crystal; space group; theory; volume [Å³/atom]; experiment
Cs₉Ag₃Sb₂I₆; No. 166; r2SCAN+rVV10; 43.2; -
Mn₃FeSiB₄; No. 71; r²SCAN; 9.0; -
CaScAlSiO6; P21/c; r²SCAN; 11.7; -
Y₂BiScO₆; No. 148; r²SCAN; 14.1; -
Rb₃₁RaAcTi₇O₃₂; No. 1; r2SCANh; 21.9; -
Ni₅SiO₇; No. 12; r2SCAN+U; 9.4; -
Rb2Ba2SeS2; R-3m; HSE06; 35.9; -
Ta₇MoN₈; No. 174; r²SCAN; 11.3; -
Ca₉ReO₉; No. 123; r²SCAN; 13.8; -
Yb2Si5N8; Cc; r²SCAN; 12.0; -
Co6Sn2N; Fm-3m; r²SCAN; 11.7; -
Bi₃Sb₂Br₁₅; No. 36; r2SCAN+rVV10; 31.5; -
FeRh₂Cu; No. 225; r²SCAN; 13.0; -
Mg₂HgSe₂; No. 158; r2SCAN+rVV10; 26.3; -
Sr₄Ga₂HfWO₁₂; No. 83; r²SCAN; 12.4; -
Pb3SnTe4; P4/mmm; r2SCAN+rVV10; 33.6; -
β-GaS; No. 194; optB86b-vdW; 21.9; volume 21.57 Å³/atom (diffraction)
Cs₂InRhTe₂Se₂; No. 166; r²SCAN; 30.9; -
ZrOs2Si2; I4/mmm; r²SCAN; 15.8; -
HfTi3Ir4; I4/mmm; r²SCAN; 15.5; -
MgIn₁₀Se₁₀S₆; No. 166; r2SCAN+rVV10; 25.0; -
PaTc₃B₂; No. 191; r²SCAN; 13.6; -
Cu9Mg2GaSn4Te16; P2; r2SCAN+rVV10; 28.8; -
In4Al3N7; P3; r2SCAN+rVV10; 13.0; -
La3Cu3Bi4; I-43d; r2SCAN+rVV10; 25.2; -
Zn3Ti2Se3S4; P-3; r²SCAN; 23.0; -
SrRuO3; Pnma; r²SCAN; 12.5; volume 12.08 Å³/atom (diffraction)
KSn₂Ge₃; No. 166; r²SCAN; 30.9; -
CaHf₈O₁₇; No. 146; r²SCAN; 11.4; -
ScGe₂; No. 63; r²SCAN; 18.4; -
CaZn₃Al₂; No. 194; r²SCAN; 18.0; -
Ca₃AsTe; No. 139; r²SCAN; 29.4; -